Computed values

Crystal; Space group; System; observed; Theory; Remark; Result
Al2PAs; R3m; (11-20) surface, 15.8 Å film; -; HSEsol; -; calculated smallest valence-to-conduction band gap at the same k-point 2.161 eV
monoclinic TaWS4; #8; free-standing 2D crystal, 3-layer stack; -; PBE+D3(BJ); -; cleavage energy Ecl 0.6 J/m2
Pt3S2Se4; C2/m; sheet, 1 layer; -; PBE+D3(BJ); -; electron affinity 4.4 eV
TiSnSe4; P-3m1; neutral Se vacancy (next to 3 Ti), 24-atom cell; -; PBE+D3(BJ); -; "mean outward relaxation of the nearest neighbours around the defect 0.283 Å; maximum atomic displacement in the host lattice 0.297 Å"
monoclinic Ni3Sn2Sb2 (001); #12; thickness t = 15.1 Å; -; LDA; -; vacuum work function 4.4 eV
rhombohedral Sb2S3; #166; free-standing 2D crystal, 3-layer stack; -; PBE+D3(BJ); -; cleavage energy Ecl 0.4 J/m2
tetragonal Cs2FI (100); #127; thickness t = 8.7 Å; -; vdW-DF-C09; -; γ_surf 0.3 J/m2
cubic ordered Ta0.875Nb0.125; #229; scandium substitutional on tantalum (next to 8 Ta), on 1 of 28 sublattice sites; -; PBE; -; substitution energy E_sub 0.8 eV
orthorhombic Pb3CdSn2Te3Se3; #38; -; -; PBEsol; -; E_form -0.4 eV atom⁻¹
monoclinic ordered InAs0.6Sb0.4; #8; -; InAs0.6Sb0.4 (random alloy without CuPt ordering, F-43m): band gap = 0.12 eV (film, 13 K, photoluminescence); LAK; -; calculated E_gap 0.3 eV
HfZrSi2O8; I-4m2; neutral Li interstitial, 36-atom cell, from the pure elements; -; PBEsol; -; energy of formation 1.4 eV
orthorhombic ordered AlP0.2As0.6Sb0.2; #44; -; -; PBEsol; doubtful; direction-averaged hole mass mh (harmonic mean) 0.244 m0